DFT results

LDA gives α-LiH2N (space group I-4, #82) (+2.25% shear deformation between [001] and [110]) (remark: doubtful) a mh* (harmonic average over directions) of 4.243 m_0.
r2SCAN+rVV10 gives Ag6GeWS8 (space group Pm, #6) (remark: doubtful) a mh* (harmonic average over directions) of 0.780 m_0.
PBEsol gives Cd2Zn3S4Se (space group R3m, #160) (at 0.5 GPa) a mh* (harmonic average over directions) of 0.300 m_0.
AM05+U predicts that CuAlTi2O6 (space group R3) (-2.25% biaxial strain in the (0001) plane) (remark: doubtful) has a mh* (harmonic average over directions) of 4.617 m_0.
LDA predicts that Pb3Cl5Br (space group Cmc21, #36) (at 4.5 GPa) (remark: doubtful) has a mh* (harmonic average over directions) of 2.634 m_0.
GFN1-xTB (tight binding) predicts that GeSi4C5 (space group I-4m2) (remark: doubtful) has a mh* (harmonic average over directions) of 0.689 m_0.
rev-vdW-DF2 predicts that WMo3S3Te5 (space group Pm, #6) (+0.8% biaxial strain parallel to (001)) has a mh* (harmonic average over directions) of 1.670 m_0, a strain energy of 1.505 meV atom⁻¹ and an average in-plane stress (σxx + σyy)/2 (tensile > 0) of 1.400 GPa.
PBEsol gives LaF3 (space group Pnma) (+0.5% uniaxial strain along [100]) (remark: doubtful: the result may have an error that comes from the set-up or the analysis) a mh* (harmonic average over directions) of 7.468 m_0.
PBE predicts that Li2SO4 (space group Cmcm, #63) has a mh* (harmonic average over directions) of 2.290 m_0.
revTPSS predicts that Al3AsSb2 (space group P3m1, #156) (-1% biaxial strain parallel to (10-10)) has a mh* (harmonic average over directions) of 0.213 m_0, a strain energy of 2.027 meV atom⁻¹ and an average in-plane stress (σxx + σyy)/2 (tensile > 0) of -1.179 GPa.
LDA predicts that Al4PAs2Sb (space group P3m1, #156) has a mh* (harmonic average over directions) of 0.276 m_0.
PBEsol predicts that HgCd2Zn2S5 (space group R3m) (+2% biaxial strain in the (0001) plane) has a mh* (harmonic average over directions) of 0.249 m_0, a strain energy of 5.627 meV atom⁻¹ and an average in-plane stress (σxx + σyy)/2 (tensile > 0) of 1.980 GPa.
vdW-DF gives NaScO2 (space group I41/amd) a mh* (harmonic average over directions) of 1.504 m_0.
PBEsol gives K2TeOF4 (space group Cmcm, #63) (at 3 GPa) (remark: doubtful) a mh* (harmonic average over directions) of 6.549 m_0.
r²SCAN gives NaAgO (space group I4/mmm) a mh* (harmonic average over directions) of 3.036 m_0.
PBEsol+D3(BJ) gives rhombohedral WS2 a mh* (harmonic average over directions) of 0.535 m_0. Experiment gives WS2 (single layer, P63/mmc) a hole mass of 0.4 m_e (monolayer, film, 110 K, ARPES).
revTPSS predicts that GaAl4P5 (space group Imm2, #44) (at 0.5 GPa) has a mh* (harmonic average over directions) of 0.334 m_0.
PBEsol predicts that Ge3Si11 (space group R3m, #160) (under uniaxial strain of +0.5% in the [0001] direction) (remark: doubtful: the gap is so narrow that the bands may be inverted) has a mh* (harmonic average over directions) of 0.193 m_0.
PBEsol gives Ge2Si (space group P3m1) (-0.75% uniaxial strain along [11-20]) (remark: doubtful: the gap is so narrow that the bands may be inverted) a mh* (harmonic average over directions) of 0.088 m_0.
r²SCAN predicts that HfZr3S8 (space group C222) (remark: doubtful) has a mh* (harmonic average over directions) of 0.757 m_0.
r²SCAN predicts that Cs4HgP2 (space group R-3m, #166) has a mh* (harmonic average over directions) of 1.151 m_0.
vdW-DF-C09 predicts that AsSbSeTe2 (space group R3m, #160) (remark: doubtful: the gap is so narrow that the bands may be inverted) has a mh* (harmonic average over directions) of 0.102 m_0.
r²SCAN predicts that Cs2LiLuCl6 (space group R-3m) has a mh* (harmonic average over directions) of 1.861 m_0.
GLLB-SC gives Ca2PbSnF8 (space group P4mm, #99) a mh* (harmonic average over directions) of 2.102 m_0.
revPBE+D3(BJ) predicts that KF (space group Fm-3m, #225) (under uniaxial strain of +2% in the [001] direction) (remark: doubtful) has a mh* (harmonic average over directions) of 2.946 m_0.
PW91 predicts that wurtzite ZnO (space group P63mc) (+2% uniaxial strain along [1-100]) has a mh* (harmonic average over directions) of 0.473 m_0, a strain energy of 1.365 meV atom⁻¹ and an axial stress under uniaxial loading (tensile positive) of 2.060 GPa. Experimentally, unstrained ZnO (P63mc) has a hole mass of 0.59 m_e (overall value).
LDA gives Al3P2As (space group Imm2, #44) a mh* (harmonic average over directions) of 0.341 m_0, a Hill-averaged shear modulus GH of 47.07 GPa, a Young's modulus E in the Hill approximation of 118.9 GPa, an isotropic Poisson ratio (VRH) of 0.263 and a Vickers hardness (empirical model) of 7.108 GPa.
LDA predicts that a nanosheet of InSe (ε_biax = +0.75% in plane) has a mh* (harmonic average over directions) of 3.141 m_0.
PBEsol+D3 gives a nanosheet of InGaSe2 a mh* (harmonic average over directions) of 3.259 m_0.
LDA gives YScIn2N4 (space group Fmmm, #69) a mh* (harmonic average over directions) of 0.475 m_0.
RPBE gives InGaO3 (space group R32, #155) (-2.4% biaxial strain parallel to (0001)) (remark: doubtful) a mh* (harmonic average over directions) of 2.576 m_0.
PBE predicts that ScIn2GaO6 (space group R3, #146) (-2% biaxial strain parallel to (0001)) (remark: doubtful) has a mh* (harmonic average over directions) of 2.512 m_0 and a strain energy of 10.58 meV atom⁻¹.